First-principles data

| Compound | Space group | Method | Result | experimental value |
|---|---|---|---|---|
| BaBiO2Cl | No. 63 | DFT-HSE06 | calculated smallest direct gap 4.39 eV | band gap 3.71 eV (powder, UV-vis diffuse reflectance) |
| Ag2S | Cmcm | DFT-HSE06 | calculated smallest direct gap 1.05 eV | Ag2S (P21/c): band gap 1.0 eV (diffuse reflectance spectroscopy) |
| CdS2O7 | P21 | r2SCANh | calculated smallest direct gap 6.14 eV; calculated density 3.17 g cm⁻³; energy above the convex hull of competing phases 6 meV per atom | - |
| Zn2FeAl3O8 (zinc iron aluminum oxide) | No. 166 | r2SCAN+U | calculated smallest direct gap 2.72 eV | - |